DFT results

We ran HSE06+D3 on tausonite (strontium titanate) and found that its compression modulus is 205 GPa. As measured, it has a bulk modulus of 177 GPa (cubic perovskite, resonant ultrasound spectroscopy).

When cadmium orthosilicate in Fddd, #70 is calculated with r2SCAN0, Reuss's bound, as under hydrostatic pressure, the compression modulus is 130 GPa. In experiments on it, the bulk modulus is 119.2 GPa (single crystal, 298 K, single-crystal X-ray diffraction in a diamond-anvil cell to 9.51 GPa).

We ran revPBE on franklinite (zinc ferrite) and found that its compression modulus is 146 GPa. Measurements on it find a bulk modulus of 166 GPa (normal spinel, powder).

When ilmenite iron(II) titanate in R-3, #148 is calculated with LAK, the compression modulus is 196 GPa. When it is measured, the bulk modulus is 177 GPa (high-pressure X-ray diffraction).

We ran optB86b-vdW on AlB2-type chromium diboride in P6/mmm, #191 and found that its compression modulus is 261 GPa. In experiments on it, the bulk modulus is 228 GPa.

We ran rev-vdW-DF2 on jadarite (LiNaHSiB3O8) and found that its compression modulus is 58 GPa.

When wurtzite GaN in P63mc is calculated with HSEsol, the compression modulus is 210 GPa. As measured, it has a bulk modulus of 200 GPa (recommended rounded value).

We ran GGA-PBE on m-zirconia and found that its compression modulus is 187 GPa. In the lab, it shows a bulk modulus of 187 GPa (single crystal, average of single-crystal elastic constants from Brillouin scattering).

When half-Heusler BiPdGd is calculated with GGA-PBEsol, the compression modulus is 86 GPa.

When zinc-blende ZnSe in F-43m is calculated with GGA-PBEsol, the compression modulus is 65 GPa. In experiments on it, the bulk modulus is 59 GPa (polycrystal, 298 K).

We ran SCAN on CuSiO3·H2O in R-3 and found that its compression modulus is 101 GPa.

When Ni31Si12 in P321, #150 is calculated with revPBE, the compression modulus is 189 GPa.